Na2AgSb (space group Cmcm) by PBE -> unit-cell edge length a 9.329 angstrom, unit cell dimension b 7.881 angstrom, c lattice constant 5.843 angstrom, density ρ 4.261 g/cm^3, mean NN distance 2.963 angstrom, average bond length from Sb to its 2 closest atoms 2.727 angstrom [measured: a = 9.29 Å (on the paper's own axes)]
PbHgTe2 (space group R3m), isolated sheet, 2 ML by PW91 -> VBM depth below vacuum 5.11 eV
3C-SiC (space group F-43m), Bi substituting for Si, 1 in 16 by r²SCAN -> theoretical widest DOS gap near the Fermi level EF 1.777 eV, theoretical energy separation between the highest filled and lowest empty states 0.000 eV [measured: undoped SiC (cubic, F-43m): band gap = 2.39 eV (300 K)]
Ag3In (space group P-3m1) by r²SCAN -> unit-cell edge length a 3.027 angstrom, c lattice constant 9.513 angstrom
ordered GeS0.5Se0.5 (space group Pmc21), isolated sheet, 1-layer slab by rev-vdW-DF2 -> formation energy per atom -0.19 eV/atom
TaW3Si8 (space group C2/m), neutral H interstitial, 36-atom cell, from the pure elements by PET-MAD-S 1.6 (machine-learned potential) -> formation energy E_f 0.86 eV
CdPbSSe (space group R3m), Zn substituting for Cd, 1 in 7 by HSE06@PBE -> theoretical widest DOS gap near the Fermi level EF 0.960 eV, theoretical energy separation between the highest filled and lowest empty states 0.960 eV
RhPd2 (space group P-3m1), (0001) surface, 13.5 Å film by LDA -> DOS near EF (about ±0.2 eV) 2.160 states/eV per atom
LiAg2Ga (space group Fm-3m), point defect Li_{Ga} (q = 0), 32-site supercell, all Δμ = 0 relative to the elemental phases by PW91 (remark: doubtful: it includes the strain energy of another functional's geometry) -> formation energy E_f -0.10 eV
2H-TaS2 (space group P63/mmc), isolated sheet, 4 ML by vdW-DF-cx -> DOS near EF (about ±0.2 eV) 0.759 states/eV per atom
Ti4TaSiGe6 (space group P2) by PET-OMat-S (machine-learned potential) (remark: doubtful: the cell and its end members may not have kept one structure) -> formation energy referenced to the P2/c phases of Ti2SiGe3 and Ti2TaGe3 -9.967 meV atom⁻¹
ordered CdS0.5Se0.5 (space group P3m1), (0001) biaxial strain, ε∥ = -2.4% by PBEsol -> theoretical widest DOS gap near the Fermi level EF 0.459 eV, theoretical energy separation between the highest filled and lowest empty states 0.459 eV